Simulation summary

delta-AuSn, uniaxial strain ε = +1% along [11-20]
functional: r²SCAN
remark: doubtful: the k-mesh, or the interpolation on it, may be too coarse
V/N: 23 Å3/atom
lab value: unstrained AuSn (P63/mmc): volume = 22.35 Å³/atom (diffraction)

In2O3 (R3m)
functional: r²SCAN
V/N: 14 Å3/atom
lab value: In2O3 (R-3c): volume = 12.61 Å³/atom (diffraction)